hybrid DFT (HSE06) predicts that Al4Nb2Lu in No. 139 ((001) in-plane biaxial strain of +3%, no out-of-plane cell relaxation) has a density of electronic states g(E) within roughly 0.2 eV on either side of the Fermi level of 0.349 states/eV per atom, a strain energy per atom of 29.48 meV/atom and a mean in-plane normal stress in the tension-positive convention of 8.063 GPa.
hybrid DFT (HSE06) gives Pt2Cr in No. 71 (remark: not the ground state; doubtful) a density of electronic states g(E) within roughly 0.2 eV on either side of the Fermi level of 0.503 states/eV per atom and an average vF of 5.633 10⁵ m/s.
DFT (r2SCAN) predicts that Cu3Co4Fe in No. 47 ((100) in-plane biaxial strain of +3%, no out-of-plane cell relaxation) has a density of electronic states g(E) within roughly 0.2 eV on either side of the Fermi level of 0.529 states/eV per atom, a spin polarization P close to the Fermi level of -56.28 % and a maximum site-projected spin moment of 3.185 Bohr magnetons.
DFT-PBEsol gives Al4PtRh3 in No. 166 a density of electronic states g(E) within roughly 0.2 eV on either side of the Fermi level of 0.660 states/eV per atom.
vdW-DF-C09 gives HgSn4Se5 in R-3m a density of electronic states g(E) within roughly 0.2 eV on either side of the Fermi level of 0.060 states/eV per atom.
hybrid DFT (HSE06) predicts that Ni4Pt3Co in No. 44 ((100) plane strained biaxially by -1%) (remark: doubtful: the cells may be in different spin or electronic states, so their differences needn't come from the stated change) has a density of electronic states g(E) within roughly 0.2 eV on either side of the Fermi level of 0.295 states/eV per atom, a spin polarization P close to the Fermi level of -39.05 % and a maximum site-projected spin moment of 2.375 Bohr magnetons.
DFT (r2SCAN) predicts that Co2Cu4AgAl in Pmm2 has a density of electronic states g(E) within roughly 0.2 eV on either side of the Fermi level of 0.516 states/eV per atom, a spin polarization P close to the Fermi level of -37.64 % and a maximum site-projected spin moment of 1.777 Bohr magnetons.
vdW-DF-cx gives InFe2Y2 in No. 65 ((010) plane strained biaxially by -1.6%) a density of electronic states g(E) within roughly 0.2 eV on either side of the Fermi level of 0.944 states/eV per atom.
MGGAC gives Hg8Ag in I4/mmm a density of electronic states g(E) within roughly 0.2 eV on either side of the Fermi level of 0.324 states/eV per atom.
hybrid DFT (HSE06) predicts that TiTaRe2Mo2 in Imm2 has a density of electronic states g(E) within roughly 0.2 eV on either side of the Fermi level of 0.733 states/eV per atom.
WC predicts that B19 RhMo in No. 51 (under uniaxial strain of +2.4% in the [100] direction) has a density of electronic states g(E) within roughly 0.2 eV on either side of the Fermi level of 0.788 states/eV per atom and an average vF of 5.168 10⁵ m/s.
DFT (r2SCAN) gives HgPbSe2 in No. 38 (under an applied pressure of 4 GPa) a density of electronic states g(E) within roughly 0.2 eV on either side of the Fermi level of 0.236 states/eV per atom and an average vF of 5.121 10⁵ m/s.
v2-sregTM predicts that CoIr8 in No. 139 has a density of electronic states g(E) within roughly 0.2 eV on either side of the Fermi level of 0.991 states/eV per atom.
DFT (LDA) predicts that ReW2S4Se2 in No. 8 has a density of electronic states g(E) within roughly 0.2 eV on either side of the Fermi level of 0.513 states/eV per atom.
DFT-PBEsol predicts that Sc6Mg2O in No. 225 (under an applied pressure of 6 GPa) has a density of electronic states g(E) within roughly 0.2 eV on either side of the Fermi level of 1.007 states/eV per atom.
TM gives IrY4S3 in No. 65 a density of electronic states g(E) within roughly 0.2 eV on either side of the Fermi level of 0.637 states/eV per atom.
vdW-DF-C09 predicts that Al3CoTi2 in No. 65 has a density of electronic states g(E) within roughly 0.2 eV on either side of the Fermi level of 0.943 states/eV per atom and a maximum site-projected spin moment of 0.022 Bohr magnetons.
AM05 gives Rh3BaGe2 in No. 191 (remark: doubtful) a density of electronic states g(E) within roughly 0.2 eV on either side of the Fermi level of 0.266 states/eV per atom.
MS1 predicts that VTaTi2N2 in No. 99 ((100) plane strained biaxially by -1.5%) has a density of electronic states g(E) within roughly 0.2 eV on either side of the Fermi level of 0.430 states/eV per atom, a strain energy per atom of 6.489 meV/atom and a mean in-plane normal stress in the tension-positive convention of -6.171 GPa.
hybrid DFT (HSE06) predicts that AlIrU in No. 189 has a density of electronic states g(E) within roughly 0.2 eV on either side of the Fermi level of 0.459 states/eV per atom, a spin polarization P close to the Fermi level of 8.40 % and a maximum site-projected spin moment of 1.928 Bohr magnetons. In experiments on it, the ordered moment is 0.93 μB (for U, give or take 0.1, at a low temperature, by neutron diffraction, on a single crystal).
N12 predicts that Cu6HfSb in No. 123 has a density of electronic states g(E) within roughly 0.2 eV on either side of the Fermi level of 0.320 states/eV per atom.
LDA (VWN) predicts that Ge2HgS2Te in No. 164 (under an applied pressure of 4.5 GPa) has a density of electronic states g(E) within roughly 0.2 eV on either side of the Fermi level of 0.215 states/eV per atom.
DFT (r2SCAN) predicts that Pd2Pt7 in No. 189 has a density of electronic states g(E) within roughly 0.2 eV on either side of the Fermi level of 1.781 states/eV per atom, an arithmetic mean of the Voigt and Reuss shear moduli of 27.64 GPa, a Hill Young's modulus EH of 79.92 GPa, an elastic modulus C11 of 294.9 GPa, an elastic modulus C12 of 268.7 GPa and an elastic modulus C13 of 158.0 GPa.
PBEsol+SOC predicts that InPdPtY in No. 186 has a density of electronic states g(E) within roughly 0.2 eV on either side of the Fermi level of 0.562 states/eV per atom.